{"compound": "Mo15N16 (molybdenum nitride)", "space_group": "Cm, no. 8", "method": "HSE06", "computed energy gap [eV]": 0.00}
{"compound": "CsAg3Ca4F12 (cesium silver calcium fluoride)", "space_group": "Im-3, no. 204", "method": "HSE06", "computed energy gap [eV]": 4.48}
{"compound": "Na2Pb3HfS6 (sodium lead hafnium sulfide)", "space_group": "C2/m, no. 12", "method": "HSE06", "computed energy gap [eV]": 2.15}
{"compound": "C14H16O8S", "space_group": "P21", "method": "HSE06", "computed energy gap [eV]": 5.02}
{"compound": "intermetallic Ti4Cu2In5", "space_group": "P2/m, no. 10", "method": "r²SCAN", "computed energy gap [eV]": 0.00}
{"compound": "Ca2MgMnSe4 (calcium magnesium manganese selenide)", "space_group": "P2/m, no. 10", "method": "r²SCAN", "computed energy gap [eV]": 2.02}
{"compound": "Ni5P2 (nickel phosphide)", "space_group": "P63cm, no. 185", "method": "r²SCAN", "computed energy gap [eV]": 0.00}
{"compound": "intermetallic ScZr2Fe3", "space_group": "P4/mmm, no. 123", "method": "r²SCAN", "computed energy gap [eV]": 0.00}
{"compound": "Sr2WO5 (strontium tungsten oxide)", "space_group": "Cmcm, no. 63", "method": "HSE06", "computed energy gap [eV]": 4.33, "observed": "Sr2WO5 (Pna21): band gap = 4.0 eV (powder, UV-vis diffuse reflectance)"}
{"compound": "LiBa2AlGe2", "space_group": "Ibam", "method": "r²SCAN", "computed energy gap [eV]": 0.00}
{"compound": "MgV2O2F6", "space_group": "C2", "method": "HSE06", "computed energy gap [eV]": 3.25}
{"compound": "Ag2HgIrF8 (silver mercury iridium fluoride)", "space_group": "P2/m, no. 10", "method": "HSE06", "computed energy gap [eV]": 1.78}
{"compound": "Fe4Ti2O9 (iron titanium oxide)", "space_group": "P-1, no. 2", "method": "HSE06", "computed energy gap [eV]": 1.49}
{"compound": "Cd2(HF2)(PF6)F2", "space_group": "P-1, no. 2", "method": "HSE06", "computed energy gap [eV]": 6.32}
{"compound": "Sc2PdSe (scandium palladium selenide)", "space_group": "Cmcm, no. 63", "method": "r²SCAN", "computed energy gap [eV]": 0.00}
{"compound": "3R-NbS2", "space_group": "R3m, no. 160", "method": "HSE06", "computed energy gap [eV]": 0.59, "observed": "NbS2 (2H, P63/mmc): band gap = 0 eV (a metal, no gap)"}